Simulation summary

TASK predicts that Cd1 Mg2 S4 Zn1 [P3m1] (+1.2% biaxial strain in the (0001) plane) has a hole mass (harmonic mean over directions) of 0.800 m_e.

SCAN gives B1 columbium carbide (+0.8% biaxial strain in the (110) plane) a density of states within about 0.2 eV of the Fermi level of 0.357 states/eV per atom and a mean Fermi velocity of 8.288 10⁵ m/s.

HSE06 gives Ta3Nb2CN4 [P3m1] a density of states within about 0.2 eV of the Fermi level of 0.203 states/eV per atom.

r²SCAN predicts that Hg1 Se1 Te4 Zn4 [Cm] (at 4.5 GPa) has a hole mass (harmonic mean over directions) of 0.387 m_e.

LDA+U gives RhSi4O10 [P4/ncc] a net magnetic moment of 0.20 μB per atom.

HSE06+D3(BJ) predicts that Cl1 Sb1 Se1 [Cm] (remark: doubtful: it includes the strain energy of another functional's geometry) has an energy relative to the P21/m order of -1.113 meV/atom.

PBEsol gives Ba1 K2 Se4 Si1 [I$\bar{4}$2m] (remark: without LO-TO splitting) a highest zone-center phonon frequency of 398 cm⁻¹.

LDA gives C$_{18}$H$_{10}$Te$_{2}$ [P2$_{1}$/c] a mean electron effective mass of 6.10 electron masses.

MACE-MPA-0 (machine-learned potential) predicts that Ba1 Ge2 Pd1 Ru1 [I$\bar{4}$m2] has a volume of 22.2 Å³ per atom.

HSE06 predicts that Pt1 Sn4 [Ccce] (+1% uniaxial strain along [100], other dimensions held) has a theoretical band gap of 0.00 eV. In experiments on unstrained Pt1 Sn4 (orthorhombic Pt1 Sn4 type, Ccce), the band gap is 0 eV (metallic, no gap).

HSE06 gives BaMoS3 [Pm-3m] a bulk modulus of 97 GPa.

PBEsol predicts that VRuFe2 [P4/mmm] has a net magnetic moment of 0.55 μB per atom.

HSE06 gives Cl2 H4 Mn1 O2 [C2/m] (-1.5% uniaxial strain along [001]) (remark: not the ground state) a net magnetic moment of 0.56 μB per atom.

HSE03 predicts that B1 C2 Sc2 W2 [P1] has a volume of 13.3 Å³ per atom.

rVV10 gives C12H8Br2AuN4 [P-1] (remark: without LO-TO splitting) a highest zone-center phonon frequency of 3129 cm⁻¹.

SG4 gives La2Cu2Au3 [C2/m] (at 3 GPa) a density of states within about 0.2 eV of the Fermi level of 0.598 states/eV per atom.